DFT results

At the GW (G0W0 from LDA) level, S [P3121] shows a calculated smallest direct gap of 4.264 eV. At the PBE level, Rb2S3 [Cmc21] (on the lattice of Cs2S3) shows a calculated smallest direct gap of 1.454 eV. According to PBEsol, Ga1 N2 Sc1 [C2/m] ((001) plane strained biaxially by +2%) has a calculated smallest direct gap of 1.264 eV. At the HSE06@PBE level, ilmenite NaBiO$_{3}$ (pressure: 3 GPa) shows a calculated smallest direct gap of 2.657 eV. According to r2SCAN, delafossite-type CuTaN$_{2}$ (-1% strain applied along the [1$\bar{1}$00] axis) has a calculated smallest direct gap of 0.959 eV. According to r2SCAN, Lu1 O3 Y1 [P3m1] has a calculated smallest direct gap of 5.097 eV. According to AM05, Br2 Cl1 Cs1 Pb1 [P4/mmm] ((110) plane strained biaxially by -2%) has a calculated smallest direct gap of 1.377 eV. As measured, unstrained Br2 Cl1 Cs1 Pb1 (alloy, Pnma) has a band gap of 2.59 eV. According to WC, Mg1 O2 Zn1 [P$\bar{4}$m2] ((110) biaxial strain, ε$_{∥}$ = -2.4%, ε$_{⊥}$ = 0) has a calculated smallest direct gap of 1.915 eV. When Mg1 O2 Zn1 (alloy, P63mc) is measured, the band gap is 4.5 eV (film). At the LDA level, In2Al3BN6 [Cm] (on the lattice of Ga2Al3BN6) shows a calculated smallest direct gap of 2.288 eV. According to PBEsol, WMoO6 [Cmm2] (+1.5% uniaxial strain along [010]) has a calculated smallest direct gap of 1.204 eV. At the TPSS level, a freestanding sheet of S1 Sb6 Te8 (under an in-plane biaxial strain of +2.4%) shows a calculated smallest direct gap of 0.710 eV. According to PBEsol, Mg1 O2 Pb1 [P4/nmm] (-0.8% strain applied along the [001] axis) has a calculated smallest direct gap of 1.768 eV.